Simulation summary

1. BaSi2 (space group #191): PBEsol C33 100.4 GPa, C44 50.17 GPa, Voigt-Reuss-Hill Poisson ratio ν_VRH 0.270, aggregate compressional wave velocity V_P 4.703 km s⁻¹, speed of sound (shear waves, polycrystal) 2.640 km s⁻¹, Debye temperature from elastic constants 302.5 K; vs measured: BaSi2 (Pnma): longitudinal speed of sound 4.1 km/s (measured sound velocity), Debye temperature 260 K
2. ScBi2InO6 (space group #148): PBEsol C33 137.7 GPa, C44 45.60 GPa, Voigt-Reuss-Hill Poisson ratio ν_VRH 0.261, aggregate compressional wave velocity V_P 4.697 km s⁻¹, speed of sound (shear waves, polycrystal) 2.671 km s⁻¹, Debye temperature from elastic constants 364.4 K
3. SrSnHf2O6 (space group P4/mmm): PBE C33 331.8 GPa, C44 71.00 GPa, Voigt-Reuss-Hill Poisson ratio ν_VRH 0.270, aggregate compressional wave velocity V_P 6.069 km s⁻¹, speed of sound (shear waves, polycrystal) 3.405 km s⁻¹, Debye temperature from elastic constants 466.2 K
4. BiSbS3 (space group R3m): PBE+D3(BJ) C33 39.82 GPa, C44 23.74 GPa
5. ScBiO4 (space group #82): PBEsol C33 16.46 GPa, C44 3.03 GPa, Voigt-Reuss-Hill Poisson ratio ν_VRH 0.265, aggregate compressional wave velocity V_P 2.124 km s⁻¹, speed of sound (shear waves, polycrystal) 1.200 km s⁻¹, Debye temperature from elastic constants 133.0 K
6. Ba3ZrHf2O9 (space group #164): r²SCAN C33 296.7 GPa, C44 114.1 GPa
7. cristobalite-type BAsO4: PBEsol C33 105.5 GPa, C44 48.16 GPa, Voigt-Reuss-Hill Poisson ratio ν_VRH 0.190, aggregate compressional wave velocity V_P 5.454 km s⁻¹, speed of sound (shear waves, polycrystal) 3.376 km s⁻¹, Debye temperature from elastic constants 489.5 K
8. LiGaO2 (space group #92): PBEsol C33 153.6 GPa, C44 45.84 GPa, Voigt-Reuss-Hill Poisson ratio ν_VRH 0.305, aggregate compressional wave velocity V_P 5.922 km s⁻¹, speed of sound (shear waves, polycrystal) 3.137 km s⁻¹, Debye temperature from elastic constants 466.6 K; vs measured: LiGaO2 (orthorhombic, class 2mm, Pna21): transverse speed of sound 3500 m/s, or 3.5 km/s (piezoelectrically stiffened shear mode v4D)
9. Ge3C (space group P3m1): GFN1-xTB (tight binding) C33 208.2 GPa, C44 34.33 GPa, Voigt-Reuss-Hill Poisson ratio ν_VRH 0.350, theoretical Vickers hardness (H_v, empirical model) 4.765 GPa, aggregate compressional wave velocity V_P 5.158 km s⁻¹, speed of sound (shear waves, polycrystal) 2.477 km s⁻¹
10. defect chalcopyrite CdIn2Te4 (space group #82): r²SCAN C33 38.25 GPa, C44 19.96 GPa, Voigt-Reuss-Hill Poisson ratio ν_VRH 0.266, aggregate compressional wave velocity V_P 2.816 km s⁻¹, speed of sound (shear waves, polycrystal) 1.589 km s⁻¹, Debye temperature from elastic constants 158.9 K
11. ThGa2C (space group #166): PBEsol C33 114.1 GPa, C44 18.15 GPa, Voigt-Reuss-Hill Poisson ratio ν_VRH 0.323, aggregate compressional wave velocity V_P 4.185 km s⁻¹, speed of sound (shear waves, polycrystal) 2.142 km s⁻¹, Debye temperature from elastic constants 269.7 K
12. Al3As2P (space group #156): r²SCAN C33 163.4 GPa, C44 41.80 GPa, Voigt-Reuss-Hill Poisson ratio ν_VRH 0.255, theoretical Vickers hardness (H_v, empirical model) 7.159 GPa, aggregate compressional wave velocity V_P 6.624 km s⁻¹, speed of sound (shear waves, polycrystal) 3.798 km s⁻¹